First-principles data

Within DFT-r2SCAN, Mg2Y (P6/mmm, #191) is found to have an electron-phonon resistivity at 300 K of 19.9 micro-ohm cm. RhSi2 (Fm-3m) was studied in DFT-PBEsol (remark: doubtful: two programs disagree under PBEsol), where its electron-phonon resistivity at 300 K equals 18.9 micro-ohm cm. Within DFT-PBEsol, AlC2SiTi4 (P-6m2, #187) is found to have an electron-phonon resistivity at 300 K of 18.4 micro-ohm cm. B2NbTa (Pmc21, #26) was studied in DFT-PBEsol, where its electron-phonon resistivity at 300 K equals 11.3 micro-ohm cm. NiRuSi2Sr (I-4m2, #119) was studied in DFT-PBEsol, where its electron-phonon resistivity at 300 K equals 19.8 micro-ohm cm. AlB4Ti3 (Pmmm, #47) was studied in DFT-PBEsol, where its electron-phonon resistivity at 300 K equals 23.3 micro-ohm cm. CoGe2 (Pnnm) was studied in DFT-r2SCAN, where its electron-phonon resistivity at 300 K equals 29.9 micro-ohm cm. When CoGe2 (phase not stated) is measured, the resistivity is 35 μΩ cm. C2N2Ti3V (P4mm, #99) was studied in DFT-PBEsol (remark: doubtful), where its electron-phonon resistivity at 300 K equals 37.1 micro-ohm cm. Within DFT-r2SCAN, BaInAl2Ge (Imm2) is found to have an electron-phonon resistivity at 300 K of 31.1 micro-ohm cm. Within DFT-r2SCAN, SiAs (I4mm) (on the lattice of GeAs) is found to have an electron-phonon resistivity at 300 K of 12.1 micro-ohm cm. V2W3N5 (P-6m2) was studied in DFT-r2SCAN, where its electron-phonon resistivity at 300 K equals 23.6 micro-ohm cm. CaMgZn (I4mm) was studied in DFT-r2SCAN, where its electron-phonon resistivity at 300 K equals 15.0 micro-ohm cm. Within DFT-PBEsol, HfMoP (P-62m, #189) (lattice fixed to that of HfTiP) is found to have an electron-phonon resistivity at 300 K of 59.2 micro-ohm cm. Within DFT-r2SCAN, CdCu6In (P-6m2, #187) is found to have an electron-phonon resistivity at 300 K of 5.6 micro-ohm cm. Within DFT-r2SCAN, AgAuGe2La (I-4m2, #119) is found to have an electron-phonon resistivity at 300 K of 21.5 micro-ohm cm. MgPt2Zn (P4/mmm, #123) was studied in DFT-r2SCAN, where its electron-phonon resistivity at 300 K equals 4.0 micro-ohm cm. Within DFT-r2SCAN, N2VW (P-6, #174) is found to have an electron-phonon resistivity at 300 K of 15.3 micro-ohm cm. Within DFT-r2SCAN, ZrTaV2Ge2 (P4mm) is found to have an electron-phonon resistivity at 300 K of 26.7 micro-ohm cm. B4TaTi (Pmma, #51) (SL with (m, n) = (2, 2)) was studied in DFT-r2SCAN, where its electron-phonon resistivity at 300 K equals 5.9 micro-ohm cm. PSiTa (P4/nmm, #129) (lattice fixed to that of TaSiAs) was studied in DFT-r2SCAN, where its electron-phonon resistivity at 300 K equals 56.8 micro-ohm cm. Within DFT-PBEsol, CaCuIn5 (P4/mmm) is found to have an electron-phonon resistivity at 300 K of 15.9 micro-ohm cm. RhIr2 (I4/mmm) (on the lattice of RhCu2) was studied in DFT-PBEsol, where its electron-phonon resistivity at 300 K equals 2.9 micro-ohm cm. trititanium aluminide (Ti3Al) (Pmmn, #59) was studied in DFT-r2SCAN, where its electron-phonon resistivity at 300 K equals 76.0 micro-ohm cm. In the lab, Ti3Al (P63/mmc) shows a resistivity of 118 μΩ cm (295 K). Within DFT-r2SCAN, Hf2Pd3Ag (P4mm) is found to have an electron-phonon resistivity at 300 K of 9.0 micro-ohm cm.